First-principles data

Task: estimate the MACE-MPA-0 (machine-learned potential) result for Gd substituting for In in hexagonal InGaO3 in P63/mmc (1 in 6).
Answer: ΔE_sub -4.5 eV

Q: What does DFT (r2SCAN) give for Al(Zn) (site 2 of 6) in MgZn6O7 in R3m, No. 160 (Al doping level: 16.7%)?
A: The unit-cell edge length a is 3.183 Å, the lattice constant c is 57.93 Å, the average distance from the dopant site to its 4 nearest neighbors is 1.844 Å and the atomic volume change ΔΩ/Ω_0 is 2.539 %.

Q: What does DFT (PBEsol) give for Bi(Ti) (site 2 of 5) in Ti5V3Al2N6 in P3m1, No. 156 (Bi doping level: 5%)?
A: The density of electronic states g(E) within roughly 0.4 eV on either side of the Fermi level is 0.521 states/eV per atom.

Task: estimate the hybrid DFT (HSE06) result for Pt2Cu3 in P42/m, No. 84 (remark: doubtful: it includes the strain energy of another functional's geometry).
Answer: ΔH_f -0.1 eV atom⁻¹

Q: What does vdW-DF-cx give for MoRh2Al in P4/mmm, No. 123?
A: The density of electronic states g(E) within roughly 0.2 eV on either side of the Fermi level is 0.398 states/eV per atom and the mean carrier speed at the Fermi energy is 5.066 10⁵ m/s.

Task: estimate the hybrid DFT (HSE06) result for the (100) Fe2Ir surface in C2/m, No. 12 (8.3 Å thick).
Answer: magnetic moment per atom 2.5 μB per atom

Q: What does hybrid DFT (HSE06) give for V(Pd)^{0} (site 1 of 2) in CaPd6In6 in C2/m, No. 12 (26 atoms/cell)?
A: The density of electronic states g(E) within roughly 0.4 eV on either side of the Fermi level is 0.371 states/eV per atom.

Q: What does DFT (PBEsol) give for Na2Li2SrP2 in R-3m, No. 166?
A: The calculated maximum bandgap in the neighbourhood of the Fermi energy is 1.047 eV and the calculated HOMO-LUMO gap is 1.047 eV.

Q: What does DFT-LDA give for Si(Te) in Sb2Se2Te in R3m, No. 160 (site fraction 1/7)?
A: The ΔE_sub is 1.8 eV.

Q: What does DFT-LDA give for Ta2Ti2Mo5 in Fmm2, No. 42?
A: The density of electronic states g(E) within roughly 0.4 eV on either side of the Fermi level is 0.961 states/eV per atom.

Q: What does r2SCAN+D3(BJ) give for AgNCO in P21/m?
A: The unit-cell edge length a is 3.295 Å, the cell length b is 6.150 Å and the lattice constant c is 5.610 Å.
As measured, it has a = 5.474, b = 6.378, c = 3.417 Å (neutron powder diffraction, on the paper's own axes).

Task: estimate the DFT (PBEsol) result for the (101) ScZr2Zn3 surface in P4/mmm, No. 123 (12.4 Å thick).
Answer: density of electronic states g(E) within roughly 0.2 eV on either side of the Fermi level 0.950 states/eV per atom